First-principles data

HISS run on Sr3SbBr3 [Pm-3m, #221] finished: calculated band gap = 2.53 eV
SevenNet-l3i5 (machine-learned potential) run on Cs2ZnF5 [P4/mmm, #123] finished: shear modulus (Hill average) = 8.14 GPa, Young's modulus (Hill average) = 21.26 GPa, elastic constant C11 = 31.35 GPa, elastic constant C12 = 5.89 GPa, elastic constant C13 = 10.54 GPa, elastic constant C33 = 54.43 GPa
PBEsol run on RbCrF6 [R-3, #148] finished: volume = 15.4 Å³/atom
SevenNet-l3i5+D3(BJ) (machine-learned potential) run on ordered AlP0.75As0.25 [P3m1, #156] finished: volume = 20.8 Å³/atom
PBEsol run on Ba2O2Te [C2/m, #12] finished: bulk modulus = 47 GPa
r2SCAN+D4 run on Mg2Cd2SeS3 [P1, #1] (remark: doubtful: it includes the strain energy of another functional's geometry) finished: energy of mixing from MgCdSe2 and MgCdS2 in the Pc structure = 11.76 meV/atom
PET-OMat-S (machine-learned potential) run on indium oxide (In2O3) [C2/m, #12] finished: volume = 12.8 Å³/atom; vs observed: In2O3 (R-3c): volume 12.61 Å³/atom (diffraction)
r2SCAN0 run on LuCoH6 [R-3m, #166] finished: calculated smallest direct gap = 4.406 eV
HSE06 run on SrAgPd2Ga [I-4m2, #119] finished: energy of formation = -0.53 eV/atom
r2SCAN+SOC run on La2Cu2GeSi [P4mm, #99], in the La2Ru2GeSi lattice finished: density of states within about 0.2 eV of the Fermi level = 0.451 states/eV per atom
HSE06 run on Sc4Au3Cd [R-3m, #166], pressure: 3 GPa finished: density of states within about 0.2 eV of the Fermi level = 0.480 states/eV per atom
PBEsol run on NaCd2AlSe4 [I-4], at 2 GPa finished: static permittivity = 8.8
r2SCAN+SOC run on dicopper tin trisulfide (Cu2SnS3) [Imm2, #44] finished: density of states within about 0.2 eV of the Fermi level = 0.043 states/eV per atom
HSE06 run on Al3P2As [I-4m2, #119], +0.5% isotropic strain within the (001) plane finished: volume = 21.3 Å³/atom
r2SCAN run on TbMn2Si2 [I4/mmm] (remark: not the ground state; doubtful: the cell isn't fully relaxed) finished: calculated band gap = 0.00 eV
MS0 run on HfNb2RuN4 [P3m1, #156] finished: density of states within about 0.2 eV of the Fermi level = 0.278 states/eV per atom